## schafarzikite (FeSb2O4)
HSEsol results
calculated E_gap: 1.7 eV

## Li2SO4·H2O [P2_1, no. 4], on the r2SCAN structure
B3LYP results
calculated E_gap: 8.0 eV

## calcite-type MnCO3
optB88-vdW results
calculated E_gap: 2.2 eV

## thenardite-type Cd2SiO4
PBE+D3 results
calculated E_gap: 1.6 eV

## K2Au2SnS4 [P-1, no. 2]
PBE0 results
remark: it relaxed far from the starting structure
calculated E_gap: 3.8 eV
measured: band gap = 2.75 eV (triclinic)

## orthorhombic WTe2
PBE0 results
calculated E_gap: 0.0 eV
measured: WTe2 (1T' monolayer, Pmn21): band gap = 0.06 eV (monolayer, film, doped, ARPES)

## tetragonal SrMoO4, on the r2SCAN structure
mBJ results
calculated E_gap: 4.4 eV

## chalcopyrite CuGaSe2 [I-42d], on the r2SCAN structure
r²SCAN0 results
calculated E_gap: 2.2 eV
measured: band gap = 1.63 eV (chalcopyrite, 298 K)

## Zn2MoO4(SeO3) [P2_1, no. 4]
DFT-LDA results
calculated E_gap: 3.6 eV

## spinel ZnCr2Se4
BEEF-vdW results
calculated E_gap: 0.4 eV
measured: optical gap = 1.28 eV (spinel, absorption edge)

## tetragonal BiOI
DFT-LDA results
calculated E_gap: 1.5 eV
measured: band gap = 1.86 eV

## Ga4SnSe7 [Pc]
rVV10 results
calculated E_gap: 1.4 eV
measured: band gap = 2.55 eV (monoclinic, single crystal)

## MnWO4 [P2/c], on the r2SCAN+U structure
r²SCAN0 results
calculated E_gap: 4.4 eV

## alpha-AgGaO2
HSE06+D3 results
calculated E_gap: 2.1 eV
measured: band gap = 2.38 eV (α, delafossite)

## Ag2WO4 [Pnn2], on the r2SCAN structure
PBE0 results
calculated E_gap: 3.6 eV
measured: optical gap = 3.22 eV (at an unstated temperature, on a commercial sample)

## bromargyrite (AgBr), on the r2SCAN structure
HISS results
calculated E_gap: 2.6 eV
measured: band gap = 2.5 eV (powder, UV-vis diffuse reflectance)

## CuH [P63mc]
DFT (PBE) results
calculated E_gap: 0.6 eV

## RbInS2 [C2/c, no. 15]
PBE0 results
calculated E_gap: 3.9 eV

## galenobismutite (PbBi2S4)
RPBE results
remark: it relaxed far from the starting structure
calculated E_gap: 1.3 eV

## MnI2 [P-3m1, no. 164], on the r2SCAN+U+rVV10 structure
G₀W₀@r²SCAN with spin-orbit coupling results
calculated E_gap: 3.7 eV
measured: MnI2 (P-3m1): band gap = 4.4 eV (film, 1 layer, scanning tunnelling microscopy and spectroscopy)

## chalcopyrite CdGeAs2, on the r2SCAN+rVV10 structure
HISS results
calculated E_gap: 0.8 eV
measured: band gap = 0.53 eV

## Ba2YInSe5 [Cmc21], on the r2SCAN+rVV10 structure
r²SCANh results
calculated E_gap: 2.1 eV
measured: band gap = 2.31 eV (powder, diffuse reflectance)

## chalcopyrite MgSiP2 [I-42d, no. 122], on the r2SCAN structure
CAM-B3LYP results
calculated E_gap: 4.8 eV
measured: band gap = 2.34 eV (chalcopyrite, UV-vis-NIR transmittance)

## half-Heusler ZrNiSn, on the r2SCAN structure
PBE0 results
calculated E_gap: 1.2 eV
measured: band gap = 0.45 eV (half-Heusler, single crystal, optical reflectivity with Kramers-Kronig analysis)